B1WC predicts that SnHgAg2Se2S2 [No. 5] has a volume of 25.4 Å³ per atom.

MS-B86bl gives Lu2BiSbO6 [R3] (remark: doubtful: this method may have relaxed the cell to another structure than the given one) a volume of 17.3 Å³ per atom.

DFT (PBEsol) predicts that WTaTi2C4 [No. 10] has a volume of 10.2 Å³ per atom.

r2SCAN+D3(BJ) predicts that ScSb3Se4Te2 [No. 8] has a volume of 29.0 Å³ per atom.

HSE06 hybrid DFT gives Cd5ZnTe4Se2 [Cm] a volume of 32.1 Å³ per atom.

DFT (PBEsol) predicts that GaInSc2N4 [No. 99] has a volume of 11.1 Å³ per atom.

When Bi2TmO4Br (P4/mmm) is measured, the volume is 16.95 Å³/atom (diffraction). r2SCAN meta-GGA predicts that Bi2TmO4Br [No. 123] has a volume of 17.2 Å³ per atom.

Experimentally, Ni3Mo (Pmmn) has a volume of 11.90 Å³/atom (diffraction). DFT (PBEsol) predicts that D022 Ni3Mo has a volume of 11.4 Å³ per atom.